First-principles data

1. diamond (carbon): r2SCAN bulk modulus 450 GPa; vs lab value: bulk modulus 441.8 GPa (diamond, single crystal, ultrasonic measurement)
2. Al1 Mn1 Nb1 Ni1 (F-43m, #216): PBEsol bulk modulus 205 GPa
3. Pt1 Rh4 Si2 (R-3m, #166): MACE-MPA-0 (machine-learned potential) bulk modulus 203 GPa
4. Cd1 Mg4 S6 Sn1 (P2/m, #10): MACE-MPA-0 (machine-learned potential) bulk modulus 67 GPa
5. Mg2YTaO6 (R3): MACE-MPA-0 (machine-learned potential) bulk modulus 139 GPa
6. KRhSe2 (R-3m): PBEsol bulk modulus 58 GPa
7. Y2GdScS6 (C2/m): SevenNet-0 (machine-learned potential) bulk modulus 66 GPa
8. Mo1 Nb3 Ru2 (P4/mmm, #123): SevenNet-0 (machine-learned potential) bulk modulus 195 GPa